DFT results

revPBE gives TaPbSe2 in P-6m2 (3 GPa) a cell volume per atom of 24.3 Å³ per atom. As measured, TaPbSe2 (P-6m2) at ambient pressure has a volume of 23.96 Å³/atom (diffraction). DFT-r2SCAN predicts that theta-Al2O3 in C2/m (-1.5% biaxial strain in the (001) plane) has a cell volume per atom of 9.2 Å³ per atom. Experimentally, unstrained Al2O3 (C2/m) has a volume of 9.37 Å³/atom (diffraction). PET-OMat-S (machine-learned potential) predicts that ordered Hf0.75Ti0.25N in C2/m has a cell volume per atom of 11.2 Å³ per atom. DFT-PBE gives PbSiGe2 in P-4m2 a cell volume per atom of 27.0 Å³ per atom. PBE+D3(BJ) predicts that GaIn2NAs2 in I-4m2 has a cell volume per atom of 21.9 Å³ per atom. PET-OMat-S (machine-learned potential) gives TaWRu2Co2 in Imm2 a cell volume per atom of 13.8 Å³ per atom. PET-OMat-S (machine-learned potential) predicts that NaSn5 in P-421m has a cell volume per atom of 30.9 Å³ per atom. SevenNet-0 (machine-learned potential) predicts that PbBi2TiO6 in Pmm2 has a cell volume per atom of 17.5 Å³ per atom. DFT-PBEsol gives Ru2NiAl in Fm-3m (at 2 GPa) a cell volume per atom of 12.5 Å³ per atom. DFT-PBE predicts that ScLuTa2O8 in Imm2 has a cell volume per atom of 12.6 Å³ per atom. DFT-PBEsol gives InAlN2 in P3m1 a cell volume per atom of 12.9 Å³ per atom. rev-vdW-DF2 gives CdCl2-type NiCl2 (3 GPa) a cell volume per atom of 18.0 Å³ per atom. In experiments on NiCl2 (R-3m) at ambient pressure, the volume is 20.31 Å³/atom (diffraction). DFT-PBE predicts that Ti4B3C in Pm (ε_biax = +1.6% in the (001) plane) has a cell volume per atom of 10.5 Å³ per atom. DFT-PBE gives ordered Sn0.5Si0.5O2 in P-3m1 a cell volume per atom of 22.5 Å³ per atom. DFT-PBE gives BiGaPAs in P3m1 a cell volume per atom of 28.6 Å³ per atom. PET-OMAD-S (machine-learned potential) predicts that SbBN2 in R3m has a cell volume per atom of 10.6 Å³ per atom. PET-OMAD-S+D3(BJ) (machine-learned potential) predicts that Cd2Zr2P3Cl3 in C2/m (+1% [001] uniaxial strain) has a cell volume per atom of 21.1 Å³ per atom. PET-MAD-S 1.6 (machine-learned potential) predicts that Y3Au3Sb4 in I-43d has a cell volume per atom of 24.3 Å³ per atom. Experiment gives it a volume of 23.66 Å³/atom (diffraction). DFT-PBE predicts that Nd6Ni16Al7 in Fm-3m has a cell volume per atom of 15.8 Å³ per atom. r²SCAN+rVV10 gives ScGe2SbTe5 in P3m1 a cell volume per atom of 29.0 Å³ per atom. DFT-r2SCAN predicts that Mg2AgZn in Fm-3m has a cell volume per atom of 17.7 Å³ per atom. PET-OMAD-S (machine-learned potential) gives ordered Sn0.4Ge0.6Se0.4Te0.6 in Cm (ε_biax = -3% in the (001) plane) a cell volume per atom of 26.0 Å³ per atom. rigid-ion Morse (force field) predicts that Ba2ZrTiO6 in P4/mmm (+1.5% biaxial strain in the (001) plane) has a cell volume per atom of 14.1 Å³ per atom. DFT-PBEsol predicts that Al5BN6 in R3 (+1.2% [0001] uniaxial strain) has a cell volume per atom of 9.7 Å³ per atom.